Al2 B1 Ga1 N4 (space group I-4) (at 9 GPa) was studied in HSE06+BSE, where its refractive index at 589 nm with excitons equals 2.250.
K₂O (potassium monoxide) (space group Pnma) was studied in HSE06+BSE, where its refractive index at 589 nm with excitons equals 1.991.
Within HSE06+BSE, O6 Pb1 Sr2 Ti1 (space group Fm-3m) is found to have a refractive index at 589 nm with excitons of 2.318.
Within HSE06+BSE, Ag1 S2 Y1 (space group P3m1) is found to have a refractive index at 589 nm with excitons of 2.785.
As measured, C1 N1 (Pbca) has a refractive index of 1.462 (film, at 670 nm, 100 K, two-laser interferometry). Within HSE06+BSE, C1 N1 (space group Pnnm) (+1% uniaxial strain along [010], other dimensions held) is found to have a refractive index at 589 nm with excitons of 2.284.
SrMg3O4 (space group Cmmm) (on the lattice of CaMg3O4) was studied in HSE06+BSE, where its refractive index at 589 nm with excitons equals 1.873.
Within HSE06+BSE, In2 La1 O6 Sc1 (space group R-3) is found to have a refractive index at 589 nm with excitons of 2.053.
Experimentally, MgS (B1, Fm-3m) has a refractive index of 2.271 (at 589 nm). MgS (magnesium sulphide) (space group P6₃mc) was studied in HSE06+BSE, where its refractive index at 589 nm with excitons equals 2.211.
Within HSE06+BSE, Be1 S2 Zn1 (space group R3m) (+1.6% biaxial strain in the (0001) plane) is found to have a refractive index at 589 nm with excitons of 2.517.
Ge1 Mg2 O6 Si1 (space group C2/m) was studied in HSE06+BSE, where its refractive index at 589 nm with excitons equals 1.899.
Measurements on MgSe (rock salt, Fm-3m) find a refractive index of 2.44 (at 589 nm). zinc-blende magnesium selenide (space group F-43m) was studied in HSE06+BSE, where its refractive index at 589 nm with excitons equals 2.449.
Measurements on ZnSiN2 (Pna21) find a refractive index of 2.179 (film, at 676.4 nm, in the basal plane, TE min guided mode, assumed to be n_x). orthorhombic zinc silicon nitride (+1% biaxial strain in the (001) plane) was studied in HSE06+BSE, where its refractive index at 589 nm with excitons equals 2.303.